{"compound": "Au", "space_group": "Fm-3m, No. 225", "system": "+2% biaxial strain parallel to (001)", "method": "DFT (PBEsol)", "ρ(300 K) [μΩ·cm]": 2.4, "experimental value": "unstrained Au (Fm-3m): resistivity 2.35 μΩ cm (DC)"}
{"compound": "TiMo5Pt2", "space_group": "P-4m2, No. 115", "method": "r2SCAN meta-GGA", "formation energy from the elements [eV per atom]": -0.24}
{"compound": "γ-Mg2SiO4", "method": "HSE06@PBE", "calculated band gap [eV]": 6.95, "experimental value": "Mg2SiO4 (forsterite, Pnma): band gap 8.8 eV (298 K, approximate value)"}
{"compound": "cubic ZrN", "method": "DFT (PBEsol)", "VRH Poisson's ratio": 0.250, "longitudinal acoustic velocity (polycrystalline average) [km/s]": 8.107, "S-wave velocity of the polycrystalline material [km/s]": 4.680, "Debye temperature from elastic constants [K]": 679.3, "experimental value": "Poisson's ratio 0.25, Debye temperature 515 K (calorimetric, heat capacity)"}
{"compound": "NiAs-type IrSn", "space_group": "P6_3/mmc, No. 194", "system": "(0001)-plane biaxial strain: +1.6%, cell clamped out of plane", "method": "r2SCAN meta-GGA", "electronic density of states near the Fermi level (within about 0.2 eV) [states/eV per atom]": 0.395, "average band velocity magnitude at EF [10⁵ m/s]": 7.980, "polarization-averaged intraband plasma energy [eV]": 6.284, "in-plane Drude plasma frequency [eV]": 6.781, "bare c-axis plasma frequency ωp,c [eV]": 5.146, "ρ0λ averaged over transport directions [10⁻¹⁶ Ω m²]": 11.28}
{"compound": "ordered Mg0.5Cd0.5Te", "space_group": "P-4m2, No. 115", "method": "DFT (PBEsol)", "elastic constant C13 [GPa]": 33.45, "elastic constant C33 [GPa]": 47.90, "elastic constant C44 [GPa]": 17.48, "VRH Poisson's ratio": 0.352, "longitudinal acoustic velocity (polycrystalline average) [km/s]": 3.403, "S-wave velocity of the polycrystalline material [km/s]": 1.624}
{"compound": "Y3ScB8", "space_group": "P6/mmm", "method": "DFT (PBEsol)", "formation energy from the elements [eV per atom]": -0.67}
{"compound": "L10 PdAg", "method": "DFT (PBEsol)", "bulk modulus [GPa]": 158}
{"compound": "B1 MgO", "system": "shear strain of +3% between the [001] and [110] directions", "method": "DFT (PBEsol)", "VRH Poisson's ratio": 0.187, "longitudinal acoustic velocity (polycrystalline average) [km/s]": 9.520, "S-wave velocity of the polycrystalline material [km/s]": 5.907, "Debye temperature from elastic constants [K]": 919.7, "experimental value": "unstrained MgO (cubic, Fm-3m): Poisson's ratio 0.175 (293 K, polycrystal average from single-crystal data), Debye temperature 950 K (single crystal); unstrained MgO (rock salt, Fm-3m): longitudinal speed of sound 9.699 km/s (298 K, Hill average of single-crystal elastic constants, ultrasonic pulse), transverse speed of sound 6.05 km/s (polycrystal)"}
{"compound": "ordered Al0.75In0.25Sb", "space_group": "P-43m, No. 215", "method": "DFT (PBE)", "mean atomic volume [A^3/atom]": 32.0}
{"compound": "TiWMoAl", "space_group": "F-43m", "method": "DFT (PBE)", "mean atomic volume [A^3/atom]": 15.7}
{"compound": "Mg4Rh3Au", "space_group": "Im-3m", "method": "DFT (PBEsol)", "formation energy from the elements [eV per atom]": -0.48}
{"compound": "ordered Sn0.5Si0.5O2", "space_group": "I-4, No. 82", "method": "DFT (PBEsol)", "remark": "doubtful", "reciprocal of the direction-averaged inverse hole effective mass [m_e]": 4.487}
{"compound": "MgZn2SSe2", "space_group": "I-4m2, No. 119", "method": "DFT (PBEsol)", "remark": "without LO-TO splitting", "highest phonon wavenumber at q = 0 (without LO–TO splitting) [cm⁻¹]": 339}
{"compound": "MoP", "space_group": "P-6m2, No. 187", "system": "+1.5% biaxial strain parallel to (10-10)", "method": "DFT (PBEsol)", "remark": "without LO-TO splitting", "highest phonon wavenumber at q = 0 (without LO–TO splitting) [cm⁻¹]": 398, "experimental value": "unstrained MoP (P-6m2): highest zone-centre phonon 409 cm⁻¹ (single crystal, Raman at room temperature)"}
{"compound": "IrRhCu2", "space_group": "P3m1, No. 156", "method": "PET-OMat-S (machine-learned potential)", "mean atomic volume [A^3/atom]": 13.3}
{"compound": "AlB2-type TaB2", "space_group": "P6/mmm", "system": "-1.2% uniaxial strain along [11-20]", "method": "DFT (PBEsol)", "mean transverse strain ε_trans [%]": 0.313}
{"compound": "Nb4Ru2CN", "space_group": "P-3m1, No. 164", "method": "DFT (PBE)", "electronic density of states near the Fermi level (within about 0.2 eV) [states/eV per atom]": 0.704}
{"compound": "TiTaCu2", "space_group": "Pmmm, No. 47", "method": "PET-OMat-S (machine-learned potential)", "remark": "without LO-TO splitting", "highest phonon wavenumber at q = 0 (without LO–TO splitting) [cm⁻¹]": 246}
{"compound": "ordered Ta0.75Nb0.25C", "space_group": "Pm-3m, No. 221", "method": "DFT (PBE)", "highest zone-center phonon frequency of the computed cell [cm⁻¹]": 603.8, "energy of mixing ΔE_mix (reference states: TaC and NbC, both in space group Fm-3m) [meV atom⁻¹]": -2.386}
{"compound": "cubic BP", "method": "r2SCAN meta-GGA", "mean atomic volume [A^3/atom]": 11.7, "experimental value": "volume 11.77 Å³/atom (diffraction)"}
{"compound": "WP", "space_group": "I4_1md, No. 109", "method": "WC", "electronic density of states near the Fermi level (within about 0.2 eV) [states/eV per atom]": 0.529, "average band velocity magnitude at EF [10⁵ m/s]": 4.815}
{"compound": "CsCl-type ZrRu", "system": "-3% biaxial strain parallel to (001)", "method": "DFT (PBE)", "ρ × λ parallel to the c axis [10⁻¹⁶ Ω m²]": 12.26, "strain energy per atom [meV atom⁻¹]": 36.23, "half-trace of the in-plane stress tensor (compression negative) [GPa]": -11.52}
{"compound": "half-Heusler ScNiSb", "space_group": "F-43m, No. 216", "system": "+2.4% strain applied along the [001] axis", "method": "DFT (PBEsol)", "strain energy per atom [meV atom⁻¹]": 5.735, "uniaxial tensile stress (negative in compression) [GPa]": 4.172}
{"compound": "elpasolite Cs2NaYF6", "method": "HSE06 hybrid DFT", "calculated min. direct gap [eV]": 9.370}
{"compound": "antifluorite K2Te", "system": "-1% strain applied along the [001] axis", "method": "WC", "strain energy per atom [meV atom⁻¹]": 0.271, "uniaxial tensile stress (negative in compression) [GPa]": -0.195}
{"compound": "TaAgCo2", "space_group": "P4/mmm, No. 123", "method": "DFT (PBE)", "formation energy from the elements [eV per atom]": 0.09}
{"compound": "CdI2-type PdTe2", "system": "external pressure of 3 GPa", "method": "r2SCAN meta-GGA", "ρλ perpendicular to the c-axis [10⁻¹⁶ Ω m²]": 12.17, "ρ × λ parallel to the c axis [10⁻¹⁶ Ω m²]": 13.20}
{"compound": "NiRuCu2", "space_group": "I4/mmm, No. 139", "method": "MACE-MPA-0 (machine-learned potential)", "formation energy from the elements [eV per atom]": 0.26}
{"compound": "RbN3", "space_group": "P4/mmm", "system": "at 4 GPa", "method": "DFT-LDA", "me* [m_e]": 0.57}
{"compound": "GaBAs2", "space_group": "P-4m2", "system": "-1.2% uniaxial strain along [110]", "method": "SCAN", "strain energy per atom [meV atom⁻¹]": 1.054, "uniaxial tensile stress (negative in compression) [GPa]": -1.577}
{"compound": "B2 MgLa", "space_group": "Pm-3m, No. 221", "method": "DFT-LDA", "calculated band gap [eV]": 0.00, "experimental value": "band gap 0 eV (a metal, no gap)"}